Task: estimate the r2SCAN result for rocksalt lanthanum antimonide.
Answer: cell volume per atom 35.3 Å³ per atom
Measurements on LaSb (Fm-3m) find a volume of 34.17 Å³/atom (diffraction).

Q: What does HSE06 give for niobium monosulfide (NbS) in P-6m2 (biaxially strained by -1% in the (10-10) plane)?
A: The cell volume per atom is 15.1 Å³ per atom.
In experiments on unstrained NbS (P-6m2), the volume is 15.55 Å³/atom (diffraction).

Q: What does HSE06 give for Ni2RhAl5 in Imm2?
A: The cell volume per atom is 13.1 Å³ per atom.

Q: What does r²SCAN+SOC give for Ba2RuHgN in P4/mmm?
A: The cell volume per atom is 25.8 Å³ per atom.